With GFN1-xTB (tight binding), we obtain for ordered W0.5Mo0.5Se2 (space group P-6m2) (biaxially strained by +2% in the (0001) plane) (remark: doubtful: it relaxed to a cell whose proportions differ from the given one's by over 8%) an atomic volume of 20.0 Å³ per atom. Calculations on SiGe (space group Cm) (+0.8% biaxial strain in the (001) plane) with DFT-PBE yield an atomic volume of 22.4 Å³ per atom. With PET-OMat-S (machine-learned potential), we obtain for Zr2CH (space group R-3m) an atomic volume of 12.9 Å³ per atom. Calculations on Li2MgSb (space group P63/mmc) with DFT-PBE yield an atomic volume of 22.3 Å³ per atom. Measurements on GdAg (Pm-3m) find a volume of 24.37 Å³/atom (diffraction). With DFT-r2SCAN, we obtain for CsCl-type GdAg (space group Pm-3m) an atomic volume of 24.3 Å³ per atom. With PET-OMat-S (machine-learned potential), we obtain for RhCo (space group R-3m) an atomic volume of 12.7 Å³ per atom. Experiment gives unstrained ScAlO3 (Pnma) a volume of 9.30 Å³/atom (293 K, diffraction). With rigid-ion Morse (force field), we obtain for ScAlO3 (scandium aluminate) (space group R3c) (biaxially strained by +0.8% in the (0001) plane) an atomic volume of 10.1 Å³ per atom. With DFT-PBE, we obtain for Bi2Te (space group P-3m1) (+0.75% biaxial strain in the (0001) plane) an atomic volume of 35.7 Å³ per atom.